HSE06@PBE gives W3MoO12 [Amm2] (remark: doubtful: the step to a band edge, which was taken from another method's bands, may not hold here) a calculated band gap of 1.88 eV.

optB88-vdW gives indium fluoride (InF3) [R-3c] (remark: doubtful: it relaxed to a cell whose proportions differ from the given one's by over 8%) a volume of 14.4 Å³ per atom. When it is measured, the volume is 15.19 Å³/atom (diffraction).

DFT (PBE) predicts that PdHg [P213] has a volume of 18.8 Å³ per atom. Experimentally, PdHg (P4/mmm) has a volume of 16.95 Å³/atom (diffraction).

rev-vdW-DF2 predicts that Ge2SbS2I3 [Cmcm] has a volume of 28.0 Å³ per atom.

PBE0@PBE predicts that hafnium disulfide (HfS2) [Fd-3m] (-2% equibiaxial strain in (111)) has a calculated band gap of 2.04 eV. Experimentally, HfS2 (P-3m1) has a band gap of 2.06 eV (an indirect gap, at 20 K, by optical transmittance and thermoreflectance, on a single crystal).

DFT (PBE) predicts that In4BP5 [Cm] (+1% biaxial strain in the (001) plane) (remark: doubtful: the gap is so narrow that the bands may be inverted) has a mean electron effective mass of 0.29 electron masses.

vdW-DF-cx predicts that NbSbBr [P3m1] has a density of states within about 0.2 eV of the Fermi level of 0.693 states/eV per atom and a mean Fermi velocity of 3.513 10⁵ m/s.

SevenNet-0 (machine-learned potential) predicts that GaCdInO4 [R3m] has a volume of 13.3 Å³ per atom.

DFT (PBEsol) gives Pt4NiSi5 [P3m1] a density of states within about 0.2 eV of the Fermi level of 0.370 states/eV per atom.

DFT (r2SCAN) predicts that LiPSe2 [C2/m] has a volume of 21.7 Å³ per atom.

PET-OMat-S (machine-learned potential) gives SnPbGe2 [P-4m2] (remark: without LO-TO splitting) a highest zone-center phonon frequency of 202 cm⁻¹.

DFT (PBE) predicts that SnCSi2O8 [C2] has a bulk modulus of 34 GPa.

DFT (PBEsol) predicts that rutile-type ruthenium dioxide (at 9 GPa) has a change in volume of -2.976 %.

PBE+D3(BJ) gives Janus SnSSe (P3m1 chemical order, 50% hetero-pairs) a volume of 23.9 Å³ per atom.

DFT (PBEsol) gives siderite (iron carbonate) [R-3c] (in the MnCO3 lattice) a density of states within about 0.2 eV of the Fermi level of 1.119 states/eV per atom and a largest spin moment on one atom of 3.466 μB. Experiment gives unstrained FeCO3 (calcite type, R-3c) an ordered moment of 5 μB (for Fe, neutron diffraction).

DFT (PBEsol) gives BaCaVO4 [I4mm] (+3% (100) biaxial strain, out-of-plane dimension fixed) (remark: doubtful: the k-mesh, or the interpolation on it, may be too coarse) a density of states within about 0.2 eV of the Fermi level of 0.439 states/eV per atom.